We ran SCAN on chalcopyrite cadmium silicon phosphide and found that its theoretical widest DOS gap near the Fermi level EF is 1.597 eV and its theoretical HOMO-LUMO energy gap ΔEHL is 1.597 eV. Measurements on CdSiP2 (I-42d) find a band gap of 2.2 eV (chalcopyrite, 0 K).
We ran PBEsol on a Ge-on-In substitution (next to 3 As and 1 Sb) in In2Al8As5Sb5 (P1) (substituted fraction x = 1/4) and found that its theoretical widest DOS gap near the Fermi level EF is 0.239 eV and its theoretical HOMO-LUMO energy gap ΔEHL is 0.000 eV.
We ran B3LYP on a P-on-O substitution in Cs3MoO3F3 (R3) (substituted fraction x = 1/9) and found that its theoretical widest DOS gap near the Fermi level EF is 1.918 eV, its theoretical HOMO-LUMO energy gap ΔEHL is 1.918 eV, its total magnetic moment per cell is 1 μB and its highest spin magnetic moment among all atomic sites is 0.505 μB.
We ran TPSS on Na3LiI4 (Cmmm) and found that its theoretical widest DOS gap near the Fermi level EF is 4.005 eV and its theoretical HOMO-LUMO energy gap ΔEHL is 4.005 eV.
We ran vdW-DF2 on Y2OS2 (P2_1/c) and found that its theoretical widest DOS gap near the Fermi level EF is 2.631 eV and its theoretical HOMO-LUMO energy gap ΔEHL is 2.631 eV.
We ran HSE06 on a neutral Ge vacancy (site 1 of 5) in Ge5Si (P2/m) (72-atom cell) (remark: doubtful) and found that its theoretical widest DOS gap near the Fermi level EF is 0.254 eV.
When CaFeOSe (P2_1) is calculated with HSE06, the theoretical widest DOS gap near the Fermi level EF is 2.891 eV, the theoretical HOMO-LUMO energy gap ΔEHL is 2.891 eV and the highest spin magnetic moment among all atomic sites is 3.322 μB. Experiment gives CaFeOSe (Cmc21) an ordered moment of 3.52 μB (for Fe, 5 K, powder neutron diffraction). Experiment gives CaFeOSe (Pnma) an optical gap of 1.83 eV (taking the gap as indirect, at room temperature, by optical absorption, on a single crystal).
We ran r2SCAN+D3(BJ)-ATM on an Al-on-Zn substitution (site 1 of 3) in Hg2Zn5Te7 (I-4m2) (substituted fraction x = 1/10) and found that its theoretical widest DOS gap near the Fermi level EF is 0.562 eV and its theoretical HOMO-LUMO energy gap ΔEHL is 0.000 eV.
We ran HSE06 on a neutral K-on-Au antisite in KNa2Au3P2 (R-3m) (32-atom cell) and found that its theoretical widest DOS gap near the Fermi level EF is 0.546 eV and its theoretical HOMO-LUMO energy gap ΔEHL is 0.546 eV.
When an I-on-Te substitution in Li2MgGeTe4 (I-4) (substituted fraction x = 1/16) is calculated with HSE12s, the theoretical widest DOS gap near the Fermi level EF is 0.690 eV, the theoretical HOMO-LUMO energy gap ΔEHL is 0.599 eV, the total magnetic moment per cell is 1 μB and the highest spin magnetic moment among all atomic sites is 0.240 μB.
We ran HSEsol on Li4Mn2Br7Cl (Imm2) (far pair) and found that its theoretical widest DOS gap near the Fermi level EF is 4.332 eV, its theoretical HOMO-LUMO energy gap ΔEHL is 4.332 eV, its total magnetic moment per cell is 20 μB and its highest spin magnetic moment among all atomic sites is 4.646 μB.
We ran r2SCAN0 on Tl2TeCl2Br4 (C2/m) and found that its theoretical widest DOS gap near the Fermi level EF is 3.630 eV and its theoretical HOMO-LUMO energy gap ΔEHL is 3.630 eV.